crystal	space group	system	method	remark	result	lab value
Cd2Al3GaS8	C2	+4.5% biaxial strain in the (010) plane	DFT-r2SCAN	doubtful	reciprocal of the direction-averaged inverse hole effective mass 0.900 m_0	-
Ge2SiN4	Cc	-3% biaxial strain in the (010) plane	DFT-PBEsol	doubtful	reciprocal of the direction-averaged inverse hole effective mass 1.181 m_0; strain energy E$_s$ 29.52 meV/atom	-
ordered Sc$_{0.5}$Ga$_{0.5}$N	P$\bar{4}$m2, tetragonal	under uniaxial strain of +3% in the [100] direction	GLLB-SC	-	reciprocal of the direction-averaged inverse hole effective mass 1.373 m_0	-
WSTe	R3m, rhombohedral	at 2 GPa	vdW-DF-cx	-	reciprocal of the direction-averaged inverse hole effective mass 0.736 m_0	-
ordered W$_{0.25}$Mo$_{0.75}$Se$_{1.5}$Te$_{0.5}$	P3m1, trigonal	uniaxial [1$\bar{1}$00] strain of +2%, laterally clamped	rev-vdW-DF2	-	reciprocal of the direction-averaged inverse hole effective mass 1.147 m_0; strain energy E$_s$ 4.085 meV/atom; applied uniaxial stress (σ > 0 for tension) 3.098 GPa	-
high quartz (SiO$_2$)	-	at 2.5 GPa	PBE+D3(BJ)	doubtful	reciprocal of the direction-averaged inverse hole effective mass 2.721 m_0	-
Al2Se3	R3	-	PBE+D4	-	reciprocal of the direction-averaged inverse hole effective mass 1.137 m_0	-
ordered Ga$_{0.5}$Al$_{0.5}$P	P3m1, trigonal	-	DFT-PBE	-	reciprocal of the direction-averaged inverse hole effective mass 0.312 m_0	-
Sc$_2$Al$_3$BN$_6$	P3m1, trigonal	-	revPBE	-	reciprocal of the direction-averaged inverse hole effective mass 1.562 m_0	-
NaMnBi	P4/nmm, tetragonal	-	DFT (LDA)	-	reciprocal of the direction-averaged inverse hole effective mass 0.261 m_0; max. atomic spin moment m$_s$ 3.712 μ_B	ordered moment 4.5 μB (powder, for Mn, 16 K, neutron diffraction)
WMoSe2Te2	P3m1	+0.75% biaxial strain in the (0001) plane	DFT (LDA)	-	reciprocal of the direction-averaged inverse hole effective mass 0.975 m_0	-
otavite (CdCO$_3$)	R$\bar{3}$c, rhombohedral	-1.5% (10$\bar{1}$0) biaxial strain	DFT-r2SCAN	-	reciprocal of the direction-averaged inverse hole effective mass 1.602 m_0; strain energy E$_s$ 2.432 meV/atom; half-trace of the in-plane stress tensor (compression negative) -1.998 GPa	-